Simulation summary

formula & symmetry & measured & method & remark & highest zone-center phonon [cm-1] \\
\hline
TbS2 & P2_1/c, #14 & - & r2SCAN meta-GGA & without LO-TO splitting & 398 \\
Nd4FeOS6 & P63mc & - & r2SCAN meta-GGA & without LO-TO splitting & 417 \\
Rb2SrV4O12 & P4/nbm, #125 & - & r2SCAN meta-GGA & without LO-TO splitting & 1002 \\
FeVSe2 & P-4m2, #115 & - & r2SCAN+rVV10 & without LO-TO splitting & 342 \\
MgCo2SbO6 & R3, #146 & - & r2SCAN+U & without LO-TO splitting & 684 \\
Ca3MoO6 & P2_1/c, #14 & - & r2SCAN meta-GGA & without LO-TO splitting & 780 \\
SrPdS2 & Cmcm, #63 & - & r2SCAN meta-GGA & has imaginary modes; without LO-TO splitting & 337 \\
CsInO2 & I-42d, #122 & - & r2SCAN meta-GGA & has imaginary modes; without LO-TO splitting & 683 \\
Cs3Sc2Cl9 & R-3c, #167 & - & r2SCAN+rVV10 & without LO-TO splitting & 353 \\
Sr2PbF6 & Immm, #71 & - & r2SCAN meta-GGA & without LO-TO splitting & 332 \\
YNi3AuB & P6/mmm, #191 & - & r2SCAN meta-GGA & without LO-TO splitting & 638 \\
CrB-type CaSi & Cmcm, #63 & CaSi (Cmcm): highest zone-centre phonon = 355.9 cm⁻¹ (film, micro-Raman at room temperature) & r2SCAN meta-GGA & without LO-TO splitting & 380 \\
ZrNbP & Pnma, #62 & - & r2SCAN meta-GGA & without LO-TO splitting & 386 \\
rock-salt AgCl & Fm-3m & highest zone-centre phonon = 119 cm⁻¹ (25 K, far-infrared reflection) & r2SCAN meta-GGA & without LO-TO splitting & 115 \\
CdO & I4/mcm & CdO (rocksalt, Fm-3m): highest zone-centre phonon = 262 cm⁻¹ (infrared measurements) & r2SCAN meta-GGA & without LO-TO splitting & 502 \\
LiLa2ReO6 & P21/c & - & r2SCAN meta-GGA & without LO-TO splitting & 726 \\